- Rb2SCl6 [Fm-3m], -0.5% strain applied along the [111] axis: DFT-PBEsol (remark: without LO-TO splitting) highest Γ-point phonon frequency 352 1/cm
- GeHf2Te3 [P-3m1]: DFT-PBEsol (remark: without LO-TO splitting) highest Γ-point phonon frequency 176 1/cm
- YPtPdIn [F-43m]: DFT-r2SCAN (remark: without LO-TO splitting) highest Γ-point phonon frequency 176 1/cm
- tetradymite (Bi2Te2S) [R-3m], +1.12% shear strain between [1-100] and [0001]: rVV10 (remark: without LO-TO splitting) highest Γ-point phonon frequency 183 1/cm
- HfCrSi2C4 [P3m1]: DFT-HSE06 (remark: without LO-TO splitting) highest Γ-point phonon frequency 818 1/cm
- InAl2AsSb2 [P3m1]: MACE-MPA-0 (machine-learned potential) (remark: without LO-TO splitting) highest Γ-point phonon frequency 299 1/cm
- Hf4RhZn [P4/mmm], +3% biaxial (001) strain at constant perpendicular cell length: DFT-r2SCAN (remark: without LO-TO splitting) highest Γ-point phonon frequency 165 1/cm
- Cs3NaS [Pm-3m]: SOGGA (remark: without LO-TO splitting) highest Γ-point phonon frequency 119 1/cm
- Fe3Se4 [Fd-3m], at p = 5 GPa: DFT-PBEsol (remark: doubtful; without LO-TO splitting) highest Γ-point phonon frequency 348 1/cm
- wurtzite GaP [P63mc], -1.5% biaxial strain in the (10-10) plane: r2SCAN+D3(BJ)-ATM (remark: without LO-TO splitting) highest Γ-point phonon frequency 395 1/cm [measured: unstrained GaP (F-43m): highest zone-centre phonon 364.8 cm⁻¹ (far-infrared ellipsometry)]
- RbTcF6 [Fm-3m], +3% biaxial strain in the (110) plane: DFT-PBEsol (remark: without LO-TO splitting) highest Γ-point phonon frequency 656 1/cm
- Y6BiO12 [R-3]: DFT-PBEsol (remark: without LO-TO splitting) highest Γ-point phonon frequency 613 1/cm